DFT results

PbK2O3 [Cmcm] by MACE-MPA-0 (machine-learned potential) -> formation energy -1.4 eV atom⁻¹
Co3O4 [Fd-3m], pressurized to 1.5 GPa by mBJ -> magnetization M 1.1 μ_B/atom
kesterite SnZnCu2Se4 [I-4], +2.4% biaxial (001) strain at constant perpendicular cell length by DFT-PBEsol -> ΔE vs. the undeformed cell 10.53 meV atom⁻¹, mean in-plane stress σ_∥ (positive = tensile) 3.063 GPa
Ga3FeYGe [I4mm] by DFT-PBE -> largest on-site spin moment 0.900 μB
HfRuSr2O6 [P4/mmm] by revPBE -> density of states within about 0.2 eV of the Fermi energy 0.485 states/eV per atom, largest on-site spin moment 0.000 μB
GeSi3O8 [P3], under biaxial strain of -0.5% in the (0001) plane by DFT-r2SCAN -> reciprocal of the direction-averaged inverse hole effective mass 1.909 mₑ, ΔE vs. the undeformed cell 0.336 meV atom⁻¹, mean in-plane stress σ_∥ (positive = tensile) -0.330 GPa
TiVO4 [Cm], +2.4% biaxial strain in the (010) plane, other dimensions held by DFT-PBE -> magnetization M 0.2 μ_B/atom
NiCoO2 [R-3m] by WC -> density of states within about 0.2 eV of the Fermi energy 0.667 states/eV per atom, Fermi velocity averaged over the Fermi surface 1.307 10⁵ m/s, spin polarization near the Fermi level -99.61 %, largest on-site spin moment 2.363 μB
In2SrAs2 [P6_3/mmc], -3.6% [11-20] uniaxial strain by DFT-r2SCAN -> volume 28 Å³ per atom
InSc4N5 [Immm], under biaxial strain of +1.6% in the (010) plane by DFT (LDA) -> ΔE vs. the undeformed cell 7.619 meV atom⁻¹, mean in-plane stress σ_∥ (positive = tensile) 6.503 GPa
Ag2CaNI [P4/mmm] by PET-MAD-S 1.6 (machine-learned potential) -> modulus of rigidity (Hill average) 24.88 GPa, modulus of elasticity (Hill average) 65.85 GPa, C11 90.78 GPa, C12 64.75 GPa, C13 38.58 GPa, C33 96.33 GPa
SrHfO3 [Imma] by DFT-PBE -> volume 14 Å³ per atom
Sn2GaY2As [Amm2], -1.6% [100] uniaxial strain by DFT-PBE -> lattice parameter a 6.069 angstrom, b lattice parameter 4.433 angstrom, c-axis lattice parameter 10.72 angstrom, ρ 6.448 g/cm^3, avg. NN distance r_NN 2.968 angstrom, minimum first-shell distance around Y 2.930 angstrom
Co2Nb [Fd-3m], under biaxial strain of -1% in the (111) plane by PET-OMat-S (machine-learned potential) -> volume 12 Å³ per atom [lab value: unstrained Co2Nb (Fd-3m): volume 12.95 Å³/atom (diffraction)]
Al4TeSe2S [P3m1] by SevenNet-l3i5+D3(BJ) (machine-learned potential) (remark: without LO-TO splitting) -> ω_max(Γ) 512 cm⁻¹
AgTi2 [I4/mmm], under biaxial strain of +2% in the (001) plane by PET-OMat-S (machine-learned potential) -> volume 18 Å³ per atom
ScInO3 [R32] by SevenNet-l3i5 (machine-learned potential) -> formation energy -2.5 eV atom⁻¹
Ti2SiGeN4O2 [P1], under biaxial strain of +1% in the (001) plane by MACE-MPA-0 (machine-learned potential) -> ΔE vs. the undeformed cell 1.104 meV atom⁻¹, mean in-plane stress σ_∥ (positive = tensile) 1.189 GPa
Zn3S2Se [P3m1], under biaxial strain of +2.4% in the (11-20) plane by PET-MAD-S 1.6 (machine-learned potential) -> volume 21 Å³ per atom
In3LuO6 [Cm] by DFT-PBE -> conduction-band effective mass 0.22 mₑ
ScFe4AlN2 [P-6m2] by DFT-PBEsol (remark: not the ground state) -> electronic DOS g(E_F) 1.239 states/eV per atom, spin polarization near the Fermi level -56.20 %, largest on-site spin moment 0.690 μB
GdNa5O4 [Pmmn] by PBE+U -> formation energy -2.1 eV atom⁻¹
Pt4YLaSi4 [Cmmm], -0.5% [100] uniaxial strain by optB88-vdW -> density of states within about 0.2 eV of the Fermi energy 0.370 states/eV per atom
ZrHfBa2O6 [P4/mmm], -1% [110] uniaxial strain by DFT-PBEsol -> lattice parameter a 4.151 angstrom, c-axis lattice parameter 8.343 angstrom, ρ 7.398 g/cm^3, avg. NN distance r_NN 2.242 angstrom, minimum first-shell distance around Ba 2.915 angstrom, longest Ba bond length in the first coordination shell 2.955 angstrom